DFT results

Cu2In3Bi2 in C2/m; r²SCAN+SOC (remark: doubtful: it includes the strain energy of another functional's geometry); formation energy: 0.10 eV/atom
W2TiMoSe8 in #25; DFT (LDA) (remark: doubtful: it includes the strain energy of another functional's geometry); formation energy: -0.66 eV/atom
Ru2Co8In5Ga in I4/mmm; mBEEF (remark: doubtful: it includes the strain energy of another functional's geometry); formation energy: 0.05 eV/atom
Cu2MnGeSe4 in Pmn21; GAM (remark: doubtful: it includes the strain energy of another functional's geometry); formation energy: -0.24 eV/atom
LuPd5Al4 in #123; DFT-PBEsol; formation energy: -0.89 eV/atom
ordered In0.5Ga0.5S in #156; PBEsol+D3(BJ) (remark: doubtful: it includes the strain energy of another functional's geometry); formation energy: -0.63 eV/atom
La2TaPt4Si3 in #115; r²SCAN+SOC; formation energy: -1.06 eV/atom
Tl2SnBr6 in #225; DFT-r2SCAN; formation energy: -1.02 eV/atom
Y6MoO12 in #148; DFT-r2SCAN; formation energy: -3.57 eV/atom
MoRu3Si2 in P4/mmm; DFT-PBEsol; formation energy: -0.51 eV/atom
Mo3NbAl2N2 in #156; DFT (LDA) (remark: doubtful: it includes the strain energy of another functional's geometry); formation energy: -0.52 eV/atom
In2Sc3Ga2As7 in I4mm; rMS-RPBEl (remark: doubtful: it includes the strain energy of another functional's geometry); formation energy: -0.55 eV/atom
SrZrN2 in R-3m; DFT (LDA); formation energy: -1.98 eV/atom
Y2MnNi4As3 in #115; MACE-MPA-0 (machine-learned potential); formation energy: -0.71 eV/atom
Rh8Cu in #139; AM05 (remark: doubtful: it includes the strain energy of another functional's geometry); formation energy: 0.07 eV/atom
SnTe in P63/mmc; RPA@r²SCAN; formation energy: -0.20 eV/atom [experimental value: SnTe (Fm-3m): formation enthalpy = -60.67 kJ/mol, or -0.3144 eV/atom (298 K, mass spectrometry of the vapour)]
Nb4Mn2Ir4NiPtAl4 in I-42m; DFT-HSE06 (remark: doubtful: it includes the strain energy of another functional's geometry); formation energy: -0.49 eV/atom
KNaCeCl6 in #8; MACE-MPA-0 (machine-learned potential); formation energy: -2.07 eV/atom
Pb2HFBr2 in #115; DFT-r2SCAN; formation energy: -1.17 eV/atom
UReB4 in #65; DFT-r2SCAN (remark: doubtful: the cells may be in different spin or electronic states, so their differences needn't come from the stated change); formation energy: -0.55 eV/atom
HgIn2O4 in #227; BEEF-vdW; formation energy: -1.23 eV/atom
Nb3Mn5Co3Zn in #156; DFT-HSE06 (remark: doubtful: it includes the strain energy of another functional's geometry); formation energy: 0.58 eV/atom
Mg2Y3In in P-3m1; DFT-PBEsol; formation energy: -0.29 eV/atom
In2O6BrCl in #160; DFT-HSE06; formation energy: -0.08 eV/atom